Within GGA-PBEsol, yttrium niobate (YNbO4) (space group I41/amd, #141) is found to have an atomic volume of 14.4 Å³/atom. When YNbO4 (C2/c) is measured, the volume is 12.22 Å³/atom (diffraction).

Within HSE, Ga1 Ge2 In2 S6 Sc1 (space group C2, #5) is found to have a calculated electronic band gap of 1.07 eV.

Within rVV10, MAX-phase Ti2AlN (-1% uniaxial strain along [1-100]) is found to have an electronic density of states near the Fermi level (within about 0.2 eV) of 0.476 states/eV per atom.

In2 S3 Sb2 Se3 (space group R3m, #160) (-1% biaxial strain in the (0001) plane) was studied in r2SCAN+D3(BJ), where its lowest optical phonon frequency at Γ (imaginary shown as negative) equals 18.19 cm^-1.

Within r²SCAN, CaNiRuSi2 (space group I-4m2) (on the lattice of CaPdRuSi2) is found to have an electronic density of states near the Fermi level (within about 0.2 eV) of 0.441 states/eV per atom.

magnesium sesquicarbide (Mg2C3) (space group C2/m, #12) (-1.5% biaxial strain in the (100) plane) was studied in HISS, where its lowest optical phonon frequency at Γ (imaginary shown as negative) equals 250.4 cm^-1.

Within BEEF-vdW, Pb4 S3 Se1 Te4 (space group P3m1, #156) (remark: doubtful: it relaxed to a cell whose proportions differ from the given one's by over 8%) is found to have an atomic volume of 33.4 Å³/atom.

Within r²SCAN, alpha-Sr2VO4 (space group I4/mmm, #139) (+2.4% biaxial strain in the (100) plane) (remark: without LO-TO splitting) is found to have a top zone-centre optical mode of 577 cm^-1. When unstrained Sr2VO4 (I4/mmm) is measured, the highest zone-centre phonon is 605 cm⁻¹ (polycrystal, 280 K, Lorentz fit to infrared reflectivity).

MoSeTe (space group Pm) was studied in r2SCAN+D3(BJ), where its lowest optical phonon frequency at Γ (imaginary shown as negative) equals 92.30 cm^-1.

Within r2SCAN+D3(BJ)-ATM, NaAlSnTeSe3 (space group P1) is found to have an average electronic part of the relative permittivity of 5.451 and a n_avg (long-wavelength limit, mean over directions) of 2.335.

Within AM05, TiCoCu (space group Cmcm) is found to have an electronic density of states near the Fermi level (within about 0.2 eV) of 0.432 states/eV per atom.

Cl1 Cs1 F6 (space group R-3m, #166) (+2% uniaxial strain along [11-20]) was studied in r²SCAN (remark: doubtful: two programs disagree under PBEsol), where its atomic volume equals 18.0 Å³/atom.

Within GGA-PBEsol, MgCuAl (space group I4mm) (on the lattice of MgZnAl) is found to have a phonon resistivity ρph perpendicular to c at T = 300 K of 10.20 uOhm cm, a ρph(300 K) along c of 10.67 uOhm cm, an electron-phonon interaction constant lambda of 0.556 and an electron mean free path at 300 K of 8.799 nm.

Within HSE06+D3, ruthenium tetroxide (RuO4) (space group C2/c, #15) (at 1.5 GPa) is found to have a unit-cell parameter a of 9.103 Å, a lattice parameter b of 4.341 Å, a length of lattice vector c of 8.329 Å, a calculated density of 3.729 g cm⁻³, a mean nearest-neighbour distance of 1.669 Å and a shortest center-to-vertex distance in the O coordination polyhedron of 1.668 Å. Experimentally, RuO4 (monoclinic, C2/c) at ambient pressure has a density of 3.29 g/cm³ (298 K).

Within r2SCAN+D3(BJ), Ge1 S2 Se6 Sn3 (space group P3m1, #156) (+1.6% biaxial strain in the (0001) plane) is found to have an energy relative to the unstrained structure of 5.385 meV atom⁻¹ and a mean biaxial stress (tension positive) of 2.135 GPa.

Within HSE, Al3InP3Sb (space group Pmm2) is found to have an atomic volume of 23.7 Å³/atom.